Simulation summary

Formula, Symmetry, Case, Method, Result, measured
monoclinic SiO2, Cc, under 4 GPa, Tersoff (force field), volume 14.6 Å³ per atom, SiO2 (Cc) at ambient pressure: volume = 14.65 Å³/atom (diffraction)
10H-SiC, P3m1, +2% uniaxial strain along [1-100], Tersoff (force field), volume 9.9 Å³ per atom, unstrained SiC (P3m1): volume = 10.34 Å³/atom (diffraction)
CuF2, -, two-dimensional crystal, PBEsol+U, magnetic moment 0.33 μB per atom, -
rhombohedral PbHgS2, R3m, under 3 GPa, SCAN, calculated smallest direct gap 1.224 eV, -